Calculated properties

GGA-PBE run on AsGaInP(11-20) surface (space group R3m), film thickness 6.1 Å finished: ionisation energy = 5.1 eV
SCAN run on BaO3Te(001) surface (space group P2_1/m), film thickness 13.5 Å finished: ionisation energy = 5.3 eV
PBEsol+D3 run on AlInO3(10-10) surface (space group P6_3/mmc), film thickness 5.6 Å finished: ionisation energy = 6.1 eV
HSE run on Bi2SeTe2 (space group R3m), sheet, 1 layer (remark: doubtful) finished: ionisation energy = 6.3 eV
HSE06@PBE run on Ga2Al3Sb5 (space group C2), (100) surface, 19.4 Å film finished: ionisation energy = 4.8 eV
DFT-LDA run on SSeW (space group P-3m1), 2D slab, thickness 1 layer (remark: doubtful) finished: ionisation energy = 5.7 eV
HSE run on GaInN4Sc2(010) surface (space group P2_1/m), film thickness 7.9 Å finished: ionisation energy = 4.5 eV
HSE06@PBE run on ε-GaSe, 2D slab, 3 layers thick finished: ionisation energy = 5.7 eV [lab value: GaSe (P-6m2): ionisation energy = 5.4 eV (ultraviolet photoemission in ultrahigh vacuum)]
rVV10 run on PtS2 (space group P-3m1), 2D slab, 3 layers thick finished: ionisation energy = 5.6 eV
rev-vdW-DF2 run on GeSb2Se2Te2 (space group R3m), 2D slab, thickness 1 layer (remark: doubtful) finished: ionisation energy = 5.9 eV
SCAN run on wurtzite AlSb(10-10) surface, film thickness 15.1 Å finished: ionisation energy = 5.0 eV [lab value: AlSb (phase not stated): ionisation energy = 5.22 eV (photothreshold)]
GGA-PBE run on HfO4Ti(001) surface (space group P2/c), film thickness 10.3 Å finished: ionisation energy = 6.1 eV
DFT-LDA run on KBrF6 (space group R-3), (11-20) surface, 7.6 Å film finished: ionisation energy = 9.1 eV
revPBE+D3(BJ) run on Ge3Sn(11-20) surface (space group R3m), H-terminated 8.5 Å slab finished: ionisation energy = 4.4 eV
r²SCAN run on t-HfO2(100) surface, film thickness 3.5 Å finished: ionisation energy = 6.4 eV
PBE+D3(BJ) run on cubic BAs (space group F-43m), (110) surface, 10.1 Å film finished: ionisation energy = 5.1 eV